Task: estimate the DFT-HSE06 result for Ba4 I5 Sb1 (C2/m).
Answer: harmonic average of the effective mass of holes over crystal directions 0.767 m₀

Task: estimate the DFT-r2SCAN result for Cd1 Pd6 V3 Zn2 (Cmmm).
Answer: mean Cd–neighbor distance (12 nearest neighbors) 2.782 angstrom

Measurements on O2 Sr1 Zn1 (Pnma) find a band gap of 3.95 eV (nanostructure, optical absorption edge).
Q: What does DD-r²SCANH give for O2 Sr1 Zn1 (Pnma) (at 12 GPa)?
A: The calculated band gap is 4.96 eV.

Q: What does DFT-HSE06 give for GeSi3C6 (Cm) (at 10 GPa)?
A: The calculated band gap is 0.00 eV.

Task: estimate the vdW-DF-cx result for Mg1 Sn2 (R32) (remark: doubtful).
Answer: density of states within about 0.2 eV of the Fermi energy 0.481 states/eV per atom

Task: estimate the DFT-HSE06 result for C2 Nb2 Ta1 W1 (P3m1) (remark: doubtful: it includes the strain energy of another functional's geometry).
Answer: formation enthalpy -0.55 eV per atom

Q: What does DFT-r2SCAN give for Ca1 S5 Zn4 (I4̄m2) (keeping the CaZn₄Se₅ lattice)?
A: The static k value is 11.5.

Task: estimate the DFT-PBEsol result for Rh2O3(II)-type In₂O₃.
Answer: lowest ω_opt(Γ) (< 0 if imaginary) 92.23 1/cm